## Au2Ag3In5Ga2 in Cm, No. 8
PBEsol results
mean first-shell distance at the Ga site: 3.085 Å

## MgAgAs-type ScAuSn, -1.5% uniaxial strain along [001]
r²SCAN results
elastic strain energy: 1.640 meV atom⁻¹
uniaxial stress (+ tensile, − compressive): -1.572 GPa

## FeNiB in Amm2, No. 38, +1.5% uniaxial strain along [001]
MACE-MPA-0 (machine-learned potential) results
elastic strain energy: 2.127 meV atom⁻¹
uniaxial stress (+ tensile, − compressive): 4.977 GPa

## WMoN2 in P63/mmc, -1.5% biaxial strain in the (0001) plane
PBEsol results
electronic density of states near the Fermi level (within about 0.2 eV): 0.323 states/eV per atom
elastic strain energy: 11.31 meV atom⁻¹
average in-plane normal stress (+ tensile, − compressive): -12.55 GPa

## K2ReCl3Br3 in R3m, No. 160
PBE results
formation energy: -1.20 eV atom⁻¹

## magnesium metagermanate in R32, No. 155, at 2 GPa
PBE results
static ε_r: 11.8
measured: MgGeO3 (Pbca) at ambient pressure: static permittivity 6.8 (polycrystal, microwave dielectric measurement)

## PtFe in P4/mmm, No. 123, on the lattice of NiFe
PBEsol results
lowest Γ-point phonon frequency excluding acoustic modes (imaginary reported as negative): 252.1 cm^-1

## B2NP in P3m1
LDA results
remark: without LO-TO splitting
highest-frequency Γ mode without LO–TO splitting: 1000 cm^-1

## Tl2TeCl6 in Fm-3m, -2% uniaxial strain along [001]
LDA results
cell volume per atom: 25.6 Å^3/atom
measured: unstrained Tl2TeCl6 (Fm-3m): volume 28.68 Å³/atom (diffraction)

## Ag2CuSn in P3m1, No. 156
vdW-DF-C09 results
remark: doubtful
Fermi velocity averaged over the Fermi surface: 10.35 10⁵ m/s

## MgZnF4 in I41/amd
PET-OMat-S (machine-learned potential) results
cell volume per atom: 10.7 Å^3/atom

## ordered Cd0.25Hg0.25Zn0.5Se in P3m1, No. 156, P3m1 order with 20% unlike pairs
HSEsol results
theoretical bandgap: 1.02 eV

## Ni3Ag3Sn2 in Pm, No. 6, +1% biaxial strain in the (001) plane
LDA results
electronic density of states near the Fermi level (within about 0.2 eV): 0.522 states/eV per atom
elastic strain energy: 2.288 meV atom⁻¹
average in-plane normal stress (+ tensile, − compressive): 2.348 GPa

## ordered MgCdPBr0.5Cl0.5 in C2, No. 5, +0.5% uniaxial strain along [010]
HSE06@PBE results
theoretical bandgap: 2.40 eV

## ε-FeSi in P213
PBE results
lattice parameter along the a axis: 4.448 Å
calculated density: 6.336 g/cm^3
mean nearest-neighbour distance: 2.277 Å
measured: a = 4.489 Å (cubic), density 6.16 g/cm³ (X-ray)

## AuAg2Sb3 in Fmm2, No. 42
PBE results
remark: doubtful: it includes the strain energy of another functional's geometry
formation energy: 0.17 eV atom⁻¹

## RuCoNi2Si8 in P2/m, No. 10, at 2.5 GPa
WC results
electronic density of states near the Fermi level (within about 0.4 eV): 0.276 states/eV per atom

## SrPbCuO3 in Imm2, at 10 GPa
PBEsol results
electronic density of states near the Fermi level (within about 0.2 eV): 0.130 states/eV per atom

## ordered ZnS0.375Se0.375Te0.25 in P3m1, No. 156
PET-OMat-S (machine-learned potential) results
K_0: 55 GPa

## HgSiN2 in R3m
PET-OMAD-S (machine-learned potential) results
cell volume per atom: 12.2 Å^3/atom

## zinc metagermanate in C2/c, No. 15, +2.4% uniaxial strain along [001]
PBE+D3(BJ) results
average electron effective mass: 0.29 m0

## CoNiSi4 in C2/m, No. 12, -2.4% biaxial strain in the (001) plane
PBEsol results
cell volume per atom: 12.3 Å^3/atom

## cubic perovskite rubidium zinc fluoride, +2% biaxial strain in the (110) plane, other dimensions held
PBEsol results
average electron effective mass: 0.42 m0

## In2GaSb3S9, 2D sheet
LDA results
remark: doubtful
electron affinity: 4.64 eV

## SrPbTi2O6 in P4/mmm, No. 123, +0.75% biaxial strain in the (001) plane
PBE results
remark: doubtful: the result may have an error that comes from the set-up or the analysis
average electron effective mass: 0.66 m0

## corundum-type indium sulfide, +1.6% biaxial strain in the (0001) plane
WC results
theoretical bandgap: 0.00 eV
measured: unstrained In2S3 (I41/amd): band gap 2.12 eV (powder, optical characterisation)

## karrooite (magnesium dititanate), at 6 GPa
PBEsol results
lattice parameter along the a axis: 3.695 Å
b: 9.599 Å
unit cell dimension c: 9.845 Å
calculated density: 3.805 g/cm^3
mean nearest-neighbour distance: 1.869 Å
min. O–1NN distance: 1.792 Å
measured: MgTi2O5 (Cmcm): a = 3.739, b = 9.719, c = 10.016 Å (powder XRD, on the paper's own axes); MgTi2O5 (Cmcm) at ambient pressure: density 3.58 g/cm³

## Mn3Ni4AgO12 in R-3, No. 148
PBE+U results
cell volume per atom: 9.9 Å^3/atom

## boron nitride in Fmm2, No. 42, +2.4% uniaxial strain along [100], other dimensions held
rVV10 results
average electron effective mass: 0.49 m0

## Ba2PCl in R-3m, No. 166, -0.8% uniaxial strain along [11-20]
PET-OMat-S (machine-learned potential) results
elastic strain energy: 0.298 meV atom⁻¹
uniaxial stress (+ tensile, − compressive): -0.335 GPa

## ordered Sn0.125Si0.875 in P3m1, No. 156, -1% biaxial strain in the (0001) plane
GFN1-xTB (tight binding) results
cell volume per atom: 22.7 Å^3/atom

## SrAu2Se4 in I4_1/a, No. 88
MACE-MPA-0 (machine-learned potential) results
cell volume per atom: 27.2 Å^3/atom